DFT results

formula  space group  system  functional  remark  result  experiment
bismuth telluroiodide  P3m1  -  revTPSS  -  enthalpy of formation -0.38 eV per atom  formation enthalpy -82.58 kJ/mol (298 K, EMF data of Aliev and Babanly 2008)
platinum diselenide  P3̄m1  at the r2SCAN+rVV10 geometry  mTASK  -  computed energy gap 0.05 eV  PtSe2 (1T, P-3m1): band gap 0.62 eV (film, bilayer, scanning tunneling spectroscopy)
cubic strontium titanate  -  -  HSE06  -  a 3.895 Å  a = 3.904 Å (cubic perovskite, 300 K, X-ray diffraction)
α-beryllium hydride  -  -  PBE0  -  enthalpy of formation -0.08 eV per atom  BeH2 (phase not stated): formation enthalpy -4.6 kcal/mol (298.15 K)
TaTl₃S₄  I4̄3m  at the r2SCAN+rVV10 geometry  G0W0@PBE  -  computed energy gap 3.43 eV  band gap 2.6 eV
altaite (lead telluride)  -  -  PBEsol  -  volume 33.5 A^3/atom  volume 33.60 Å³/atom (diffraction)
Fe₄O₅  Cmcm  -  revTPSS  -  volume 9.7 A^3/atom  volume 9.94 Å³/atom (diffraction)
perovskite potassium cobalt fluoride  Pm3̄m  -  AM05  the highest polar mode's; the same as its TO mode, since it is a metal in this method  ν_LO(Γ) 409 cm⁻¹  -
monazite-type lead chromate  -  at the r2SCAN geometry  HSE06 with spin-orbit coupling  -  computed smallest direct gap 2.85 eV  band gap 2.3 eV
IrNb  P4/mmm  -  r2SCANh  -  a 2.852 Å; cell parameter along the c axis 3.865 Å  a = 2.848, c = 3.863 Å (diffraction)
α-tantalum hemicarbide  P3̄m1  -  PBE+D3  -  volume 13.6 A^3/atom  volume 13.77 Å³/atom (293 K, diffraction)
garnet-type Al₂Co₃Si₃O₁₂  -  -  PBE+U  -  isotropic modulus of rigidity 80.0 GPa; effective isotropic Young modulus Y 206 GPa; aggregate Poisson's ratio 0.288; single-crystal elastic constant C11 274 GPa; single-crystal elastic constant C12 107 GPa; single-crystal elastic constant C13 107 GPa  -